Crystal & Symmetry & Case & expt. & Method & Remark & Result \\
\hline
NbWAl10 & #148 & uniaxial strain ε = +2% along [0001] & - & r²SCAN & - & N(E) within ~0.4 eV of EF 0.214 states/eV per atom; E_strained − E_unstrained 4.989 meV/atom; uniaxial stress (tension positive) 5.030 GPa \\
ZrTiN2 & P2/m & +2.4% uniaxial strain along [001] & - & GGA-PBEsol & - & N(E) within ~0.4 eV of EF 0.378 states/eV per atom; E_strained − E_unstrained 6.942 meV/atom; uniaxial stress (tension positive) 8.914 GPa \\
Ta4MnS8 & P63/mmc & +4.5% shear strain between [1-100] and [11-20] & unstrained Mn0.25TaS2 (alloy): ordered moment = 4.2 μB (for Mn, 4.2 K) & GGA-PBEsol & not the ground state & N(E) within ~0.4 eV of EF 0.384 states/eV per atom; spin polarisation of the electronic states near the Fermi level 24.53 %; maximum atom-resolved spin moment 3.182 μB; E_strained − E_unstrained 8.332 meV/atom; stress in shear 3.502 GPa \\
Ag4PbP10 & #160 & keeping the Cu4PbP10 lattice & - & GGA-PBEsol & - & N(E) within ~0.4 eV of EF 0.061 states/eV per atom \\
Sc5Al2P7 & #12 & under biaxial strain of +2% in the (010) plane, other dimensions fixed & - & GGA-PBEsol & - & N(E) within ~0.4 eV of EF 0.173 states/eV per atom; E_strained − E_unstrained 10.59 meV/atom; mean biaxial stress (tension positive) 4.670 GPa \\
TaTi2NbO8 & #47 & - & - & SCAN & - & N(E) within ~0.4 eV of EF 0.432 states/eV per atom; spin polarisation of the electronic states near the Fermi level 54.84 %; maximum atom-resolved spin moment 0.531 μB \\
V2Al & #136 & -1.2% (001) biaxial strain & - & r²SCAN & - & N(E) within ~0.4 eV of EF 0.859 states/eV per atom; E_strained − E_unstrained 4.003 meV/atom; mean biaxial stress (tension positive) -3.906 GPa \\
MnFe2Ni9 & #65 & +1.6% (001) biaxial strain & - & GGA-PBEsol & - & N(E) within ~0.4 eV of EF 0.834 states/eV per atom; spin polarisation of the electronic states near the Fermi level -35.72 %; maximum atom-resolved spin moment 3.260 μB; E_strained − E_unstrained 4.355 meV/atom; mean biaxial stress (tension positive) 3.988 GPa \\
TiWN2 & #174 & - & - & MS2 & - & N(E) within ~0.4 eV of EF 0.152 states/eV per atom \\
NiCo2Se4 & Fd-3m & -1% biaxial strain in the (001) plane & - & r²SCAN & - & N(E) within ~0.4 eV of EF 0.464 states/eV per atom \\
Sn2SiGeTe8 & #44 & - & - & GGA-PBEsol & - & N(E) within ~0.4 eV of EF 0.550 states/eV per atom \\
shandite Co3Sn2S2 & - & FM & Co3Sn2S2 (rhombohedral shandite, R-3m): ordered moment = 0.3 μB (for Co, earlier transport measurements as cited) & PBE+D2 & - & N(E) within ~0.4 eV of EF 0.532 states/eV per atom; spin polarisation of the electronic states near the Fermi level 17.36 %; maximum atom-resolved spin moment 0.308 μB \\
Ge3Si5C4 & #6 & -1.2% (100) biaxial strain & - & GGA-PBE & - & N(E) within ~0.4 eV of EF 0.183 states/eV per atom; mean biaxial stress (tension positive) -2.236 GPa \\
IrCu3Al8 & C222 & -1.5% biaxial strain in the (010) plane & - & GGA-PBE & - & N(E) within ~0.4 eV of EF 0.369 states/eV per atom; mean biaxial stress (tension positive) -3.396 GPa \\
RhCo & #156 & - & - & GGA-PBE & - & N(E) within ~0.4 eV of EF 1.186 states/eV per atom; spin polarisation of the electronic states near the Fermi level -9.19 %; maximum atom-resolved spin moment 1.876 μB \\
Zr2TiMoSe8 & #10 & - & - & LDA & doubtful: the average over energy may be far from the value at the Fermi level itself, and can even change the other way & N(E) within ~0.4 eV of EF 0.469 states/eV per atom \\
Au3Ag2Cu7 & #115 & - & - & WC & doubtful & N(E) within ~0.4 eV of EF 0.247 states/eV per atom \\
HfWTi2O8 & Cm & +3% uniaxial strain along [010] & - & GGA-PBEsol & - & N(E) within ~0.4 eV of EF 0.318 states/eV per atom; E_strained − E_unstrained 10.13 meV/atom; uniaxial stress (tension positive) 8.881 GPa \\
W2SnMoSe4Te4 & #8 & under biaxial strain of +2% in the (100) plane, other dimensions fixed & - & rev-vdW-DF2 & - & N(E) within ~0.4 eV of EF 0.254 states/eV per atom; E_strained − E_unstrained 8.212 meV/atom; mean biaxial stress (tension positive) 2.638 GPa \\
tetragonal pentatantalum trisilicide & - & +1% (110) biaxial strain & - & MS2 & - & N(E) within ~0.4 eV of EF 0.367 states/eV per atom \\
TiZr2Zn & #166 & keeping the TiZr2Al lattice & - & GGA-PBE & - & N(E) within ~0.4 eV of EF 1.121 states/eV per atom; maximum atom-resolved spin moment 1.154 μB \\
La2NiAl8 & #123 & shear strain of +3.38% between the [001] and [110] directions & - & MS2 & - & N(E) within ~0.4 eV of EF 0.376 states/eV per atom \\
nickel triphosphide & #204 & - & - & GGA-PBE & - & N(E) within ~0.4 eV of EF 0.446 states/eV per atom \\
AgCuAs2S2 & #31 & -1% (010) biaxial strain & - & PBE+D3(BJ) & - & N(E) within ~0.4 eV of EF 0.086 states/eV per atom \\
Ta3Nb5N8 & #156 & +1.5% [0001] uniaxial strain, lateral dimensions fixed & - & GGA-PBEsol & - & N(E) within ~0.4 eV of EF 0.098 states/eV per atom; E_strained − E_unstrained 5.823 meV/atom; uniaxial stress (tension positive) 11.89 GPa \\
LaOs4Sb12 & Im-3 & - & - & LDA & doubtful & N(E) within ~0.4 eV of EF 0.321 states/eV per atom \\
CoPtNi2Si4 & Pm & - & - & GGA-PBEsol & - & N(E) within ~0.4 eV of EF 0.294 states/eV per atom \\
Ta3Hf5Si8 & #25 & - & - & GGA-PBEsol & - & N(E) within ~0.4 eV of EF 0.498 states/eV per atom \\
CuHgS2 & #187 & - & - & r2SCAN+D3(BJ) & - & N(E) within ~0.4 eV of EF 0.249 states/eV per atom \\
PdPtGeSi & #6 & -3.6% [001] uniaxial strain, lateral dimensions fixed & - & r²SCAN & - & N(E) within ~0.4 eV of EF 0.246 states/eV per atom; E_strained − E_unstrained 17.72 meV/atom; uniaxial stress (tension positive) -10.35 GPa \\
La3BiAl2O9 & P4/mmm & - & - & r²SCAN & doubtful & N(E) within ~0.4 eV of EF 0.254 states/eV per atom \\
MnFe2Co4Ni5 & Pmmm & +2.4% uniaxial strain along [001] & - & r2SCAN+rVV10 & - & N(E) within ~0.4 eV of EF 0.691 states/eV per atom; spin polarisation of the electronic states near the Fermi level -53.50 %; maximum atom-resolved spin moment 3.224 μB \\